DFT results

Formula, Space group, Case, Functional, Result, observed
AlCd3, I4/mmm, at 8 gigapascals, GGA-PBEsol, electronic density of states near the Fermi level (within about 0.2 eV) 0.339 states/eV per atom; average vF 13.72 10⁵ m/s, -
In2AuSb3, Cm, Imm2 order, LAK, calculated band gap Eg 0.0 eV, -
27R-silicon carbide, R3m, "+2% strain along the [1-100] axis, no transverse cell relaxation", GFN1-xTB (tight binding), reciprocal of the direction-averaged inverse hole effective mass 0.863 m_e, "unstrained SiC (alpha, wurtzite, P63mc): hole mass 1 m_e (300 K)"
AuCoSi2, Pmn21, -, GGA-PBEsol, electronic density of states near the Fermi level (within about 0.2 eV) 0.374 states/eV per atom, -
AlFeLa2O6, P4/mmm, -, r²SCAN, formation energy from the elements -3.2 eV/atom, -
Pb2HfSnO6, P4/mmm, -, GGA-PBE, CBM effective mass 0.31 m_e, -
SnTe4Zr, -, "sheet, uniaxial ε = +2.4% along the shortest lattice translation", LDA, electron work function 5.4 eV, -
silver(I) chloride, P63mc, -, PET-OMat-S (machine-learned potential), bulk modulus K 29 GPa, "AgCl (rock salt, Fm-3m): bulk modulus 44.17 GPa (single crystal, from stiffness constants)"
Fe2SnV, I4/mmm, under biaxial strain of +1.5% in the (100) plane, GGA-PBE, cell volume per atom 14 Å^3/atom, unstrained Fe2SnV (Fm-3m): volume 13.23 Å³/atom (diffraction)
caesium oxide, Pnnm, -, r²SCAN, formation energy from the elements -1.1 eV/atom, "Cs2O (R-3m): formation enthalpy -82.1 kcal/mol, or -1.19 eV/atom (298 K)"
Se5Ta2, C2/m, -, r²SCAN, calculated band gap Eg 0.0 eV, -
Fe2Li5Mn5O12, C2, -, PBE+U, cell volume per atom 10 Å^3/atom, -